Simulation summary

According to PET-OMat-S (machine-learned potential), SnSiP2 (space group P3m1) has a C11 of 99.17 GPa, a C12 of 17.09 GPa, a C13 of 1.33 GPa, a C33 of 3.00 GPa and a C44 of 0.17 GPa.

According to rev-vdW-DF2, CdSnS2 (space group P4mm) has a unit-cell parameter a of 5.030 angstrom, a c of 3.856 angstrom, a volumetric mass density of 5.026 g/cc, a ⟨dNN⟩ of 2.645 angstrom, a minimum first-shell distance around Sn of 2.821 angstrom and a first-shell Sn bond distance (max.) of 2.821 angstrom.

At the PW91 level, Zr3Ga2 (space group P4/mbm) (remark: doubtful: it includes the strain energy of another functional's geometry) shows a formation energy per atom of -0.54 eV per atom.

According to r2SCAN, CaNi2 (space group Fd-3m) (constrained to the CaPd2 lattice) has a C44 of 23.38 GPa, a maximum site-projected spin moment of 0.382 Bohr magnetons, a Hill-averaged Poisson ratio of 0.214, a speed of sound (longitudinal, polycrystalline) of 3.575 km s⁻¹, a polycrystalline shear wave velocity of 2.158 km s⁻¹ and a Debye temperature from elastic wave velocities of 266.7 K.

At the LDA+U level, MnO2 (space group Fd-3m) (antiferromagnetic order between adjacent (001) planes) (remark: doubtful: it includes the strain energy of another functional's geometry) shows an energy relative to the FM-initialized state of 47.28 meV per Mn atom.

According to MACE-MPA-0 (machine-learned potential), CoRu (space group P6_3/mmc) has an isotropic shear modulus μ (Hill approximation) of 127.7 GPa, a modulus of elasticity (Hill average) of 327.3 GPa, a C11 of 450.0 GPa, a C12 of 192.8 GPa, a C13 of 134.6 GPa and a C33 of 430.1 GPa.

At the PBE+D3(BJ) level, InAlPCl (space group R3m) shows an electron effective mass m* of 0.36 m_0.

At the HSE06@PBE level, Hg6Si2O7 (space group C2/m) shows a theoretical min. direct gap of 2.546 eV.

According to PET-OMAD-S (machine-learned potential), In3Ga3NSb5 (space group Cm) has an isotropic shear modulus μ (Hill approximation) of 22.99 GPa and a modulus of elasticity (Hill average) of 60.02 GPa.

At the LDA (VWN) level, Ca2ZnN2 (space group I4/mmm) shows an electron effective mass m* of 1.25 m_0.

At the PET-OMat-S (machine-learned potential) level, 2H-GaP shows an average volume per atom of 20.9 Å³/atom. Experiment gives GaP (F-43m) a volume of 20.24 Å³/atom (diffraction).

At the PBEsol level, Hf6O (space group P-31m) shows an average DOS within approximately ±0.2 eV of the Fermi level of 0.520 states/eV per atom.

According to GFN1-xTB (tight binding), SnGe2Si (space group Cm) has an average volume per atom of 25.5 Å³/atom.

According to PBE, MnHfO3 (space group R3c) (+1.5% equibiaxial strain in (0001)) has a unit-cell parameter a of 5.464 angstrom, a c of 14.25 angstrom, a volumetric mass density of 7.607 g/cc, a ⟨dNN⟩ of 2.077 angstrom, a minimum first-shell distance around Hf of 2.066 angstrom and a first-shell Hf bond distance (max.) of 2.154 angstrom.

According to PET-OMat-S (machine-learned potential), Ir2PtNiSi4 (space group Pm) (+2.4% uniaxial strain along [100]) has an elastic strain energy of 5.675 meV per atom and a uniaxial tensile stress (negative in compression) of 5.388 GPa.

According to LDA, B2 PdAl (space group Pm-3m) has an average DOS within approximately ±0.2 eV of the Fermi level of 0.316 states/eV per atom and a mean Fermi speed of 9.928 10⁵ m/s.

According to PBE, HgZnSeTe (space group R3m) (under uniaxial strain of +1% in the [11-20] direction) has a lowest optical phonon frequency at Γ (imaginary shown as negative) of 29.59 cm⁻¹.

According to PBE, trigonal Se (space group P3_121) has a C33 of 72.72 GPa, a C44 of 13.84 GPa and a Hill-averaged Poisson ratio of 0.224. As measured, it has a C33 of 74.1 GPa, a C44 of 14.9 GPa (hexagonal, single crystal, 300 K) and a Poisson's ratio of 0.27.

At the PET-OMAD-S (machine-learned potential) level, FeCoAs2 (space group Pmn21) (+2.4% biaxial strain in the (001) plane, other dimensions held) shows an elastic strain energy of 18.45 meV per atom and a mean in-plane stress (negative in compression) of 9.004 GPa.

At the LDA level, Sr2HfTiO6 (space group I4/m) shows a hole effective mass (harmonic mean over directions) of 1.921 m_0.

According to r2SCAN, Ba2ZrTiO6 (space group P4/mmm) has a unit-cell parameter a of 4.118 angstrom, a c of 8.165 angstrom, a volumetric mass density of 6.114 g/cc, a ⟨dNN⟩ of 2.180 angstrom, a minimum first-shell distance around O of 1.942 angstrom and a first-shell O bond distance (max.) of 2.141 angstrom.

At the PBEsol level, RbMnTe2 (space group I-4m2) shows an average DOS within approximately ±0.2 eV of the Fermi level of 0.408 states/eV per atom, a mean Fermi speed of 3.769 10⁵ m/s, a spin polarisation near the Fermi level of 100 % and a maximum site-projected spin moment of 3.986 Bohr magnetons.

According to SevenNet-l3i5 (machine-learned potential), Na2Mg2CS (space group P4mm) (+0.75% equibiaxial strain in (001)) has an average volume per atom of 18.3 Å³/atom.

At the PET-OMat-S (machine-learned potential) level, Ca2TiNiO6 (space group P4/mmm) shows an isotropic shear modulus μ (Hill approximation) of 86.36 GPa, a modulus of elasticity (Hill average) of 214.3 GPa, a C11 of 254.1 GPa, a C12 of 91.46 GPa, a C13 of 72.35 GPa and a C33 of 261.1 GPa.